According to r2SCAN meta-GGA, rhombohedral LiTl<sub>2</sub>In<sub>3</sub>F<sub>12</sub> in R-3m has a bulk modulus B of 25 GPa.
At the r2SCAN meta-GGA level, cubic Ti<sub>13</sub>Ni<sub>6</sub>Pt<sub>12</sub>N<sub>6</sub> in Pm-3m shows a mean atomic volume of 13 A^3/atom.
At the r2SCAN meta-GGA level, rhombohedral beryllium sulfide in R3m shows a mean atomic volume of 15 A^3/atom.
At the r2SCAN with spin-orbit coupling level, trigonal W<sub>12</sub>Po<sub>2</sub>Se<sub>11</sub>S<sub>11</sub> in P3 shows a r2SCAN spin splitting at the valence band maximum of 0.000 meV, a VBM k-linear spin-splitting strength (r2SCAN+SOC) of 0.00 eV Å, a relative weight of the Rashba component in the r2SCAN valence-band-edge spin texture of 0.00 %, a r²SCAN spin-splitting energy ΔE at the CBM of 0.000 meV and a linear-in-k spin-splitting parameter of the conduction band edge from r²SCAN of 0.03 eV Å.
At the r2SCAN meta-GGA level, BiV3O9 in C2221 shows a crystal density of 4.22 g cm⁻³, an energy relative to the most stable decomposition products of 45 meV per atom and a cohesive energy of 5.49 eV per atom.
At the r2SCAN meta-GGA level, rhombohedral Mn<sub>2</sub>Co<sub>3</sub>Sb<sub>2</sub> in R3m shows a bulk modulus B of 149 GPa.
At the r2SCAN meta-GGA level, tetragonal CuAuGa<sub>2</sub>S<sub>4</sub> in I-4 shows a crystal density of 5.53 g cm⁻³, an energy relative to the most stable decomposition products of 60 meV per atom and a cohesive energy of 3.67 eV per atom.
At the r2SCAN+rVV10, without spin-orbit coupling, averaged at 300 K, over all directions level, trigonal PrCs2Te2Br in P-3m1 shows a mean hole effective mass m<sub>h</sub>* of 0.73 m0.
According to HSE06 hybrid DFT, clinopyroxene magnesium metagermanate in C2/c has a theoretical band-gap energy of 4.6 eV. In experiments on MgGeO3 (Pbca), the optical gap is 5.68 eV (polycrystal, 295 K, diffuse reflectance).
According to revTPSS, cubic MgCo<sub>8</sub>Al<sub>7</sub> in Pm-3m has a theoretical band-gap energy of 0.0 eV.
At the r2SCAN meta-GGA level, orthorhombic W<sub>3</sub>Mo in Cmcm shows a heat of formation of 0.0 eV per atom.
According to r2SCAN meta-GGA, trigonal Sc<sub>6</sub>Hf<sub>2</sub>N<sub>7</sub> in P3m1 (remark: the magnetic order is undecided) has a largest atomic magnetic moment of 0.15 Bohr magnetons, a magnetization of 0.04 T and an abs(P(E<sub>F</sub>)) of 19 %.
According to r2SCAN meta-GGA, orthorhombic Nb<sub>5</sub>Ga<sub>2</sub>Al<sub>15</sub> in Cmmm has a theoretical band-gap energy of 0.0 eV.
According to HSE06 hybrid DFT, triclinic Bi<sub>3</sub>V<sub>2</sub>Br<sub>4</sub> in P-1 has a theoretical direct gap E<sub>g</sub>^dir of 1.05 eV.
At the r2SCAN+rVV10 level, tetragonal KInTe<sub>2</sub> in I4/mcm shows a crystal density of 4.99 g cm⁻³, an energy relative to the most stable decomposition products of -91 meV per atom and a cohesive energy of 3.01 eV per atom.
According to DFT (PBEsol), orthorhombic Sr<sub>2</sub>Bi<sub>2</sub>O<sub>7</sub> in Imma has a crystal density of 7.06 g cm⁻³.